monoclinic Zr2SnS6 [C2/m, #12] / rVV10 / V/N 24 A^3/atom
tetragonal Ti2MoPd [P4/mmm, #123] / EAM (force field) / V/N 17 A^3/atom
monoclinic Ta2CrMn2Fe [C2/m, #12] / DFT-r2SCAN (remark: doubtful) / V/N 14 A^3/atom
trigonal Pb2SrS3 [P-3m1, #164] / MS0 / V/N 27 A^3/atom
monoclinic ordered Cd0.5Zn0.5Sn0.5Ge0.5O2 [Pm, #6] / optB86b-vdW / V/N 15 A^3/atom
rhombohedral Rb2AuBr [R-3m, #166] / GAM / V/N 45 A^3/atom
orthorhombic HfNbTa2Ge2 [Cmcm, #63], at p = 5 GPa / DFT-HSE06 / V/N 17 A^3/atom
CaPbF4 [P4/mmm] / PET-OMAD-S (machine-learned potential) / V/N 15 A^3/atom
RbKS [P4/nmm] / SevenNet-0+D3(BJ) (machine-learned potential) / V/N 33 A^3/atom
trigonal BeZn2Te3 [P3m1, #156], at p = 1 GPa / DFT-PBEsol / V/N 26 A^3/atom
trigonal Mg2HgZn3O6 [P3m1, #156] / MACE-MPA-0 (machine-learned potential) / V/N 13 A^3/atom
LaScGe2O7 [C2] / DFT-HSE06 / V/N 14 A^3/atom
monoclinic silicon dioxide [P2_1, #4], at p = 4 GPa / DFT-r2SCAN / V/N 13 A^3/atom [measured: SiO2 (P3121) at ambient pressure: volume 12.58 Å³/atom (diffraction)]
B2 CoAl [Pm-3m] / DFT-HSE06 / V/N 11 A^3/atom
tetragonal ScBiV2O8 [I-4m2, #119] / PET-OMat-S (machine-learned potential) / V/N 14 A^3/atom
rhombohedral ordered BaS0.5Te0.5 [R-3m, #166] / DFT-r2SCAN / V/N 38 A^3/atom